## AgAu2 [Cmcm], (001) in-plane biaxial strain of +1%
PET-MAD-S 1.6 (machine-learned potential) results
cell volume per atom: 17.8 Å³ per atom

## Y2In3BN6 [Cm]
DFT (PBE) results
cell volume per atom: 14.9 Å³ per atom

## Hf5C2N3 [R-3m]
vdW-DF-C09 results
cell volume per atom: 11.8 Å³ per atom

## MgZnSn2O6 [R3], -1.2% biaxial strain in the (0001) plane
MACE-MPA-0 (machine-learned potential) results
cell volume per atom: 11.6 Å³ per atom

## MgO, (001) in-plane biaxial strain of +2.4%
SCAN results
cell volume per atom: 9.6 Å³ per atom
lab value: unstrained MgO (Fm-3m): volume = 9.35 Å³/atom (300 K, diffraction)

## zinc-blende SiC
PET-MAD-S 1.6+D3(BJ) (machine-learned potential) results
cell volume per atom: 10.2 Å³ per atom
lab value: volume = 10.35 Å³/atom (diffraction)

## Cu3Sn [P63/mmc], pressure: 3 GPa
DFT (PBE) results
cell volume per atom: 14.3 Å³ per atom
lab value: Cu3Sn (Cmcm) at ambient pressure: volume = 14.29 Å³/atom (293 K, diffraction)

## CuMg4As3 [P-6m2]
DFT (PBE) results
cell volume per atom: 21.9 Å³ per atom

## AuCuSn2 [Pmma], -3% [010] uniaxial strain
SevenNet-0 (machine-learned potential) results
cell volume per atom: 21.4 Å³ per atom

## Nb3IrSi4 [Pm]
PET-OMat-S (machine-learned potential) results
cell volume per atom: 15.2 Å³ per atom

## Pb2Hf2N3F3 [Pmmm], pressure: 16 GPa
r2SCAN+rVV10 results
cell volume per atom: 13.3 Å³ per atom

## AuBS2 [I-42d]
PET-OMAD-S (machine-learned potential) results
cell volume per atom: 15.6 Å³ per atom